At the GGA-PBEsol level, Ba₃Mn₂FeO₉ [P3m1, trigonal] shows a density of states within about 0.4 eV of the Fermi level of 0.437 states/eV per atom, a spin polarisation near the Fermi level of 31.37 % and a largest spin moment on one atom of 3.127 μB.

According to HSE, InCl [Fm3̄m, cubic] has a volume of 33.8 Å³ per atom. When InCl (P213) is measured, the volume is 29.56 Å³/atom (diffraction).

At the PBEsol+U level, Cu₂InAlO₄ [P2/m, monoclinic] shows a mean electron effective mass of 0.48 electron masses.

At the r²SCAN level, D024 TiPt₃ (under +3.38% shear between [0001] and [112̄0]) shows a mean distance to the nearest neighbour of 2.733 Å, a shortest distance from Ti to its first shell of neighbours of 2.726 Å and a longest distance from Ti to its first shell of neighbours of 2.824 Å.

At the vdW-DF3-opt2 level, In₂Al₄N₅Sb [P3m1, trigonal] shows a computed band gap of 0.00 eV.

At the WC level, TaNbNiAl [F-43m] (on the lattice of TaMoNiAl) shows a density of states within about 0.2 eV of the Fermi level of 1.377 states/eV per atom, a mean Fermi velocity of 2.249 10⁵ m/s and a largest spin moment on one atom of 0.000 μB.

At the Stillinger-Weber (force field) level, Zn₃STe₂ [C222, orthorhombic] (ordered P2 structure) (remark: doubtful: it relaxed to a cell whose proportions differ from the given one's by over 8%) shows a volume of 23.9 Å³ per atom.

At the MS-B86bl level, Ag₂Li₂TiS₄ [I4̄2m, tetragonal] shows a computed band gap of 1.96 eV.

According to r2SCAN+SOC, Au₈In₃Sn [R3m, rhombohedral] has a volume of 20.5 Å³ per atom.

At the r²SCAN level, TiSn₃S₆Se₂ [C2, monoclinic] shows a shortest distance from S to its first shell of neighbours of 2.390 Å and a longest distance from S to its first shell of neighbours of 2.623 Å.

According to r²SCAN, Sc2AsSb [R-3m] has a density of 5.186 g/cm³, a mean distance to the nearest neighbour of 2.804 Å, a lattice constant a of 3.996 Å, a lattice constant c of 19.91 Å and a shortest distance from Sc to another atom of 2.764 Å.

At the vdW-DF-C09 level, Sc₅IrIn₄ [P4/mmm, tetragonal] ((001) in-plane biaxial strain of +1%) shows a density of states within about 0.2 eV of the Fermi level of 0.772 states/eV per atom.